Within r2SCAN, lithium peroxide [#15] is found to have a volume of 8.6 Å³/atom. In the lab, Li2O2 (P63/mmc) shows a volume of 8.47 Å³/atom (diffraction).
Al2MgSiAs4 [#82] was studied in r2SCAN+rVV10, where its frequency of the lowest-lying optic mode at the zone centre equals 92 cm-1 and its ω_max(Γ) with LO–TO splitting equals 416 cm-1.
Within r2SCAN, Zn2Ir3Ge [#164] is found to have a density of 15.82 g/cm^3 and an energy above the convex hull of competing phases of -5 meV/atom.
AuAgBr2 [#49] was studied in HSE06 with spin-orbit coupling, where its calculated energy band gap equals 2.21 eV.
Within BSE on r2SCAN, (NF4)(BF4) [P-43m] is found to have a linear dichroism in N K-edge XAS of 0.000 Mb and an energy of the first N K-edge peak below the conduction band minimum (BSE) of 7.8 eV.
KInC2O6 [#60] was studied in r2SCAN (remark: without LO-TO splitting), where its highest-frequency Γ mode without LO–TO splitting equals 1572 cm-1.
β-gallium(III) selenide was studied in G₀W₀@r2SCAN, where its minimum direct G0W0 band gap (r2SCAN starting point) equals 2.45 eV and its smallest vertical gap minus band gap by single-shot GW on r2SCAN orbitals equals 0.00 eV. Experimentally, Ga2Se3 (Cc) has a band gap of 1.98 eV (β, 300 K, electrical).
Within r2SCAN+D4, 3R-molybdenum sulfide selenide is found to have a closest approach in energy of the top valence band to the next lower band around the VBM of 1.81 eV, an effective hole mass m_h* along the direction of smallest mass of 0.77 m0, a maximum eigenvalue of the hole effective-mass tensor of 1.07 m0, a splitting between the top two valence bands at the VBM of 1.95 eV and an average in-plane electron effective mass of 0.70 m0.
Within r2SCAN, cesium lithium tungstate [#173] is found to have a volume of 20.2 Å³/atom.
scheelite-type NaTcO4 [I41/a] was studied in r2SCAN (remark: without LO-TO splitting), where its highest-frequency Γ mode without LO–TO splitting equals 941 cm-1.
Within PBEsol, cubic sodium tungsten bronze (WNaO3) is found to have a density of 7.27 g/cm^3 and a DOS(E_F) of 0.19 per eV per atom.
Li2NaSb [#225] was studied in r2SCAN, where its optical permittivity ε_opt equals 7.73.
PaPS [Pca21] was studied in r2SCAN, where its ΔH_f equals -1.42 eV atom⁻¹.
Within PBEsol, L12 ZrAl3 [Pm-3m] is found to have a volume of 16.9 Å³/atom. As measured, ZrAl3 (I4/mmm) has a volume of 17.26 Å³/atom (diffraction).
Within r2SCAN, Li2IrSi3 [P63/mmc] is found to have a ħω_p (r²SCAN) of 4.22 eV, a phonon-limited resistivity at 77 K from the Ziman formula (r2SCAN) of 3.50 uOhm cm, a temperature coefficient of the phonon-limited resistivity at 300 K in r2SCAN of 0.40 % per K, a τ_Drude (300 K, r2SCAN) of 8.5 fs, a ratio of the resistivity along the least conductive direction to that along the most conductive of 1.92 and a smallest principal value of the phonon-limited resistivity tensor at 300 K of 22.03 uOhm cm.
Within r2SCAN, ZrScY2Sb2 [#115] is found to have a density of 6.02 g/cm^3, an energy above the convex hull of competing phases of 7 meV/atom, a cohesive energy of the solid of 4.82 eV atom⁻¹ and a DOS(E_F) of 0.57 per eV per atom.